When unstrained BaFI (P4/nmm) is measured, the volume is 28.74 Å³/atom (diffraction). At the PBEsol level, matlockite-type BaFI (uniaxial strain ∥ [100]: +0.8%) shows a volume per atom of 28 Å3/atom.

Experiment gives MnPt3 (Pm-3m) a volume of 14.80 Å³/atom (diffraction). At the PET-OMat-S (machine-learned potential) level, L12 MnPt3 shows a volume per atom of 15 Å3/atom.

According to r2SCAN, ordered In0.5Ga0.5AlO3 (R3) (uniaxial strain ∥ [11-20]: +3%) has an electron band mass of 0.31 m₀.

According to PBEsol, ordered GaHf0.5Zr0.5P2F (Imm2) (under an applied pressure of 4 GPa) has a volume per atom of 18 Å3/atom.

According to rSCAN, C1 Na1 Sb1 Ti2 (P4/mmm) has a volume per atom of 16 Å3/atom.

At the PBEsol level, AgCuAuSn (F-43m) shows a heat of formation of 0.0 eV/atom.

Measurements on Ag (Fm-3m) find a bulk modulus of 100 GPa (fcc). At the PBE level, Ag (Fm-3m) shows a bulk modulus K of 92 GPa.

According to MACE-MPA-0 (machine-learned potential), Ba1 O6 Pb1 Ti2 (Amm2) (uniaxial strain ∥ [001]: +0.8%) has a strain-induced change in total energy of 0.279 meV/atom and a σ_uniaxial (tensile > 0) of 0.835 GPa.